When MnPd4 in I4/m, #87 is calculated with N12 (remark: not the ground state), the theoretical Eg is 0.00 eV.

We ran HISS on the (010) surface plane of Pb2Sn2SeTe3 in C2/m, #12 (11.1 Å slab) and found that its theoretical Eg is 0.42 eV.

We ran HISS on the (001) surface of ZrPdSb in Pnma (4.0 Å film) and found that its theoretical Eg is 0.00 eV.

We ran revM06 on CsRbHgTe in P4_222, #93 and found that its theoretical Eg is 3.77 eV.

When NiCo2Pd in P3m1, #156 is calculated with TM, the theoretical Eg is 0.00 eV.

We ran HSE06 on the (001) surface plane of SrLa2SnO6 in P2_1/c, #14 (6.0 Å slab) and found that its theoretical Eg is 3.79 eV.

We ran HSE06 on Bi2AlGaO6 in Pcc2, #27 and found that its theoretical Eg is 3.34 eV.

We ran r2SCAN on the (100) surface plane of Zr2Ni2Sn in P4_2/mnm, #136 (10.5 Å slab) and found that its theoretical Eg is 0.00 eV.

We ran HSE06 on the (100) surface plane of SnGe5 in Cmc2_1, #36 (H-terminated 12.3 Å slab) and found that its theoretical Eg is 1.40 eV.

We ran HSE06 on the (110) surface of MgMnAu2 in P4/mmm (6.8 Å film) and found that its theoretical Eg is 0.00 eV.

When La2Pd6Al in R-3m, #166 is calculated with HSE06, the theoretical Eg is 0.00 eV.

When the (11-20) surface plane of RbMgCrF6 in P312, #149 (5.2 Å slab) is calculated with HSE06, the theoretical Eg is 4.57 eV.

We ran HISS on an atomically thin sheet of SnGeSTe in Pm, #6 (2-layer stack) and found that its theoretical Eg is 0.59 eV.

When a (001)-cut slab of Ag2Cu3Al (thickness ≈ 13 Å, indices referred to the ordered cell) is calculated with PBEsol+SOC, the theoretical Eg is 0.00 eV.

When the (001) surface plane of Mg5Pd6Sn in P2/m, #10 (19.9 Å slab) is calculated with HSE03, the theoretical Eg is 0.00 eV.

We ran optB86b-vdW on the (001) surface of CoGe in Pnma (6.0 Å film) and found that its theoretical Eg is 0.00 eV. As measured, bulk CoGe (P213) has a band gap of 0 eV (metallic, no gap).